Calculated properties

PET-OMat-S (machine-learned potential) predicts that ordered InAs0.75Sb0.25 (#7) has a volume of 31.3 Å³/atom.

DFT-PBEsol gives Na2ZnSiO4 (#20) a mean electron effective mass of 0.42 m_e.

MACE-MPA-0+D3(BJ) (machine-learned potential) gives Ca2ScNbO6 (P4/mmm) (remark: without LO-TO splitting) a highest zone-center phonon frequency of 821 cm-1.

DFT-PBEsol predicts that BaSrHfSnO6 (P42/mmc) has a formation energy of -2.91 eV/atom.

HSEsol gives InGaAlSb3 (P3m1) a computed smallest direct gap of 0.513 eV.

DFT-PBEsol predicts that ordered Ga0.5Al0.5N (#123) has a lowest optical phonon at the zone centre (negative if imaginary) of 224.4 cm⁻¹.

PBE0+D4 predicts that CsCu2Br3 (Cmcm) (-1.2% biaxial strain in the (001) plane) has a computed smallest direct gap of 4.069 eV. In the lab, unstrained CsCu2Br3 (Cmcm) shows an optical gap of 3.89 eV (powder, photoluminescence excitation peak at room temperature).

DFT-PBEsol gives ordered Ta0.5Nb0.5Al3 (#5) a density of states within about 0.4 eV of the Fermi level of 0.166 states/eV per atom and an energy relative to the C2/m order with 50% unlike pairs of -0.081 meV/atom.

DFT (LDA) predicts that indium telluride (In2Te5) (#87) (+2.25% uniaxial strain along [001]) has an energy relative to the unstrained cell of 2.764 meV/atom and a uniaxial stress, positive in tension of 1.192 GPa.

GFN1-xTB (tight binding) gives Si4CGe3 (#38) (+0.8% uniaxial strain along [010]) a density of states within about 0.2 eV of the Fermi level of 0.158 states/eV per atom, an energy relative to the unstrained cell of 0.466 meV/atom and a uniaxial stress, positive in tension of 0.971 GPa.

HSE06@PBE gives 2H-WTe2 a computed smallest direct gap of 1.533 eV.

rev-vdW-DF2 predicts that TiSiTe2 (Pmm2) (at 1.5 GPa) has a lattice constant a of 3.705 Å, a lattice constant b of 3.740 Å, a lattice constant c of 6.927 Å, a density of 5.729 g/cm³, a mean distance to the nearest neighbour of 2.700 Å and a shortest distance from Te to its first shell of neighbours of 2.692 Å.

rigid-ion Morse (force field) gives ordered Sn0.25Ge0.25Si0.5O2 (#44) (+1.5% uniaxial strain along [010]) a volume of 9.6 Å³/atom.

rSCAN predicts that ordered InTe0.375Se0.375S0.25 (#6) has a mean electron effective mass of 0.12 m_e.

PET-OMAD-S+D3(BJ) (machine-learned potential) predicts that a freestanding sheet of As4P3I3 (+1% biaxial strain in its plane) has an energy relative to the unstrained cell of 0.729 meV/atom and a mean in-plane stress, positive in tension of 0.374 N/m.

DFT-PBEsol predicts that In3PAs2 (#119) has a lowest optical phonon at the zone centre (negative if imaginary) of 48.46 cm⁻¹.

LAK gives intermetallic MnFeNi6 (#123) a density of states within about 0.2 eV of the Fermi level of 0.356 states/eV per atom, a spin polarisation near the Fermi level of -17.71 % and a largest spin moment on one atom of 3.709 μB.

PBE+D3(BJ) predicts that ordered W0.5Mo0.5SSe (#187) (-0.5% biaxial strain in the (0001) plane) has a lattice constant a of 3.195 Å, a lattice constant c of 12.48 Å, a density of 7.557 g/cm³, a mean distance to the nearest neighbour of 2.464 Å, a shortest distance from S to its first shell of neighbours of 2.416 Å and a longest distance from S to its first shell of neighbours of 2.416 Å.

PET-OMat-S+D3(BJ) (machine-learned potential) gives cinnabar (HgS) (-2% biaxial strain in the (0001) plane) (remark: without LO-TO splitting) a highest zone-center phonon frequency of 317 cm-1. In the lab, unstrained HgS (P3121) shows a highest zone-centre phonon of 342 cm⁻¹ (Raman and infrared spectroscopy).

DFT-PBEsol gives zinc-blende GaSb (at 2 GPa) a density of 5.777 g/cm³, a mean distance to the nearest neighbour of 2.615 Å and a shortest distance from Ga to another atom of 2.615 Å. In experiments on GaSb (sphalerite, F-43m) at ambient pressure, the density is 5.65 g/cm³ (X-ray density).

PET-OMAD-S (machine-learned potential) gives GaBAsSb (#156) (remark: without LO-TO splitting) a highest zone-center phonon frequency of 683 cm-1.

WC predicts that yttrium aluminum oxide (YAlO3) (#155) (remark: doubtful) has a hole mass (harmonic mean over directions) of 1.679 m_e.

rev-vdW-DF2+U gives K2MnF4 (I4/mmm) (+1.5% uniaxial strain along [110]) a net magnetic moment of 0.00 μB/atom.

DFT-PBEsol predicts that ordered ScIn0.5Ga0.5O3 (#146) (-1.2% uniaxial strain along [11-20]) has a mean transverse strain of 0.429 %.